AgAu₂ (Immm), -1.5% biaxial strain in the (001) plane by DFT-LDA -> theoretical electronic band gap 0.00 eV
KMgSb (P4/nmm), -3% biaxial strain in the (001) plane, other dimensions held by DFT (PBE) -> theoretical electronic band gap 1.37 eV
diantimony tetroxide (SbO₂) (P4₂/mnm) by DFT (PBEsol) -> atomic volume 13.6 Å3/atom [expt.: SbO2 (Pna21): volume = 12.81 Å³/atom (diffraction)]
Ti₄CN₃ (Cmmm), +3.6% uniaxial strain along [001] by DFT (PBE) -> unit-cell parameter a 5.988 Å, b-axis length 8.491 Å, lattice parameter c 3.125 Å, ρ_calc 5.130 g cm⁻³, mean nearest-neighbour distance 2.120 Å, distance from nitrogen to the closest atom in its first coordination shell 2.123 Å
cotunnite-type calcium hydride, -0.8% biaxial strain in the (010) plane by DFT (PBE) -> static dielectric constant κ 11.5
2H-tin(IV) sulfide, -2.4% uniaxial strain along [1-100] by PBE+D3(BJ) -> atomic volume 22.3 Å3/atom
Ga5AlN6 (R3) by DFT (r2SCAN) -> average electron effective mass 0.21 m₀
MnP-type palladium monosilicide (Pnma), +1.6% biaxial strain in the (010) plane by DFT (PBEsol) -> near-Fermi-level density of states (DOS, window half-width ≈ 0.2 eV) 0.267 states/eV per atom, energy relative to the unstrained structure 3.112 meV atom⁻¹, average of the two in-plane principal stresses (tension taken as positive) 1.796 GPa
AgSn₄ (P-6m2) by DFT (PBEsol) -> ρ_calc 7.952 g cm⁻³, mean nearest-neighbour distance 3.136 Å, unit-cell parameter a 3.290 Å, lattice parameter c 25.95 Å, mean distance between the tin site and the 12 closest atoms 3.285 Å
Pb4SSe3 (I4/mmm) by SCAN (remark: doubtful: it includes the strain energy of another functional's geometry) -> formation energy from the elements -0.64 eV atom⁻¹
Al₃PAs₂ (C222) by PET-OMat-S (machine-learned potential) -> G_VRH 41.58 GPa, Young's modulus (Voigt–Reuss–Hill average) 104.5 GPa, maximum phonon frequency at Γ (simulation cell) 413.3 cm^-1, energy relative to the I-4m2 ordering -0.976 meV atom⁻¹
HfZrTi2O8 (P2) by MACE-MPA-0 (machine-learned potential) -> formation energy from the elements -3.37 eV atom⁻¹
Li2TaNbO6 (C2), +1% biaxial strain in the (100) plane by DFT (PBEsol) -> largest Ta–ligand distance in the first coordination shell 2.040 Å, lattice strain perpendicular to the (100) planes -0.042 %
NbVP₂ (Imm2), -4.5% biaxial strain in the (001) plane by SevenNet-0 (machine-learned potential) -> atomic volume 14.3 Å3/atom
ordered GaAs₀.₈Sb₀.₂ (R3m), -3% biaxial strain in the (10-10) plane, other dimensions held by vdW-DF-C09 -> energy relative to the unstrained structure 22.07 meV atom⁻¹, average of the two in-plane principal stresses (tension taken as positive) -5.219 GPa
HfZrN2 (C2/m), C2/m order with 50% unlike pairs by rSCAN -> near-Fermi-level density of states (DOS, window half-width ≈ 0.4 eV) 0.308 states/eV per atom
HfZrTiO₆ (P3m1) by DFT (PBE) -> harmonic mean of the directional hole effective masses 0.708 m₀
Zn2SSe (R3m) by DFT (PBEsol) -> total energy with respect to the P3m1 structure -3.22 meV atom⁻¹
CuPt-ordered In₀.₅Al₀.₅P by DFT (PBEsol) -> atomic volume 22.8 Å3/atom
TaNbAsP (Pc), +0.8% biaxial strain in the (010) plane by MACE-MPA-0 (machine-learned potential) -> energy relative to the unstrained structure 2.690 meV atom⁻¹, average of the two in-plane principal stresses (tension taken as positive) 3.180 GPa
AuCu2Sn (F-43m) by r²SCAN+rVV10 -> near-Fermi-level density of states (DOS, window half-width ≈ 0.2 eV) 0.230 states/eV per atom, avg. Fermi velocity v_F 11.48 10⁵ m/s
TiMo2C3 (P-6m2), +3% biaxial strain in the (0001) plane by DFT (PBE) -> lattice strain perpendicular to the (0001) planes -1.054 %
ScV2N2I (P-6m2) by DFT-LDA (remark: doubtful: it includes the strain energy of another functional's geometry) -> formation energy from the elements -1.07 eV atom⁻¹
Na₄TeO₅ (P-1), +3.6% biaxial strain in the (001) plane by DFT (PBEsol) -> largest O–ligand distance in the first coordination shell 2.085 Å, lattice strain perpendicular to the (001) planes -1.494 %
FePdNi₂ (P4/mmm) by DFT (PBEsol) -> unit-cell parameter a 3.629 Å, lattice parameter c 3.584 Å, ρ_calc 9.840 g cm⁻³, mean nearest-neighbour distance 2.550 Å
MgCd₂S₃ (P6₃mc), at 3 GPa by DFT (r2SCAN) -> atomic volume 23.4 Å3/atom
Cs₂HfS₃ (P2₁/m), -2.25% uniaxial strain along [001] by HSE06@PBE -> theoretical lowest direct bandgap 2.538 eV
antimony sulfide (Sb₂S₃) (R-3m) by r²SCAN+rVV10 -> atomic volume 24.3 Å3/atom [expt.: Sb2S3 (Pnma): volume = 24.16 Å³/atom (diffraction)]
LiBeP (P4/nmm), +1.5% biaxial strain in the (001) plane by DFT (r2SCAN) -> energy relative to the unstrained structure 3.146 meV atom⁻¹, average of the two in-plane principal stresses (tension taken as positive) 2.656 GPa
TiW (Pm-3m), -1.2% uniaxial strain along [111] by SevenNet-0 (machine-learned potential) -> atomic volume 15.7 Å3/atom
wurtzite aluminium phosphide by DFT (PBE) -> atomic volume 20.9 Å3/atom
Ru₂IrNi (P2/m) by LAK -> atomic volume 13.6 Å3/atom